Simulation summary

- ordered CaSe₀.₈Te₀.₂ (space group I4/m): LDA harmonic mean of the directional hole effective masses 0.347 m0
- C4H11NO2 (space group P21/c), at 4.5 GPa: DD-r²SCANH calculated electronic band gap 8.99 eV
- Co₂Pt₂Cu₃ (space group C2/m), -0.75% biaxial strain in the (001) plane: PBEsol distance from copper to the furthest atom in its first coordination sphere 2.791 Å, strain along the (001) plane normal 0.791 %
- HgBr2 (space group Cmc21), at 3 GPa: r²SCAN+D3(BJ) volume per atom 26.9 Å³/atom; vs expt.: HgBr2 (Cmc21) at ambient pressure: volume 32.73 Å³/atom (diffraction)
- Na₂Bi₂O₂SSe (space group Cmm2), P4mm order: SevenNet-0 (machine-learned potential) volume per atom 19.6 Å³/atom
- TaIr (space group P4/nmm): PET-OMat-S (machine-learned potential) (remark: without LO-TO splitting) highest phonon wavenumber at q = 0 (without LO–TO splitting) 166 cm-1
- Fe₂S₃ (ferric sulfide) (space group P2₁/m): LDA magnetic moment 0.00 μB per atom
- HfSe₃ (hafnium triselenide) (space group Cmcm), -0.5% biaxial strain in the (010) plane: r²SCAN+D3(BJ) volume per atom 23.6 Å³/atom
- Ga₄Al₃P₄As₃ (space group Imm2): PET-OMat-S (machine-learned potential) volume per atom 22.0 Å³/atom
- ordered ZnSe₀.₁₂₅Te₀.₈₇₅ (space group Fmm2): PBEsol volume per atom 27.2 Å³/atom
- AlBN₂ (space group P-6m2): rev-vdW-DF2 enthalpy of formation -0.50 eV per atom
- Ba2IrAu (space group R3m), +1.2% biaxial strain in the (0001) plane: LDA (remark: doubtful: the average over energy may be far from the value at the Fermi level itself, and can even change the other way) DOS near E_F (about ±0.2 eV) 0.725 states/eV per atom
- HfV₂C₂ (space group C2): PET-OMAD-S (machine-learned potential) transverse sound velocity v_t of the polycrystalline aggregate 3.750 km s⁻¹, Θ_D (elastic) 545.3 K
- ScSi₂ (scandium disilicide) (space group I4₁/amd): PBEsol volume per atom 17.0 Å³/atom; vs expt.: ScSi2 (P6/mmm): volume 14.97 Å³/atom (diffraction)
- Sn₅ZnSe₃Te₃ (space group P3m1), on the lattice of Cd5ZnSe3Te3: r2SCAN average nearest-neighbor distance 2.774 Å, average of the 4 shortest interatomic distances from the Sn site 2.899 Å
- InGa₃AsPSb₂ (space group I2₁2₁2₁): r²SCAN+rVV10 (remark: doubtful: it includes the strain energy of another functional's geometry) enthalpy of formation -0.27 eV per atom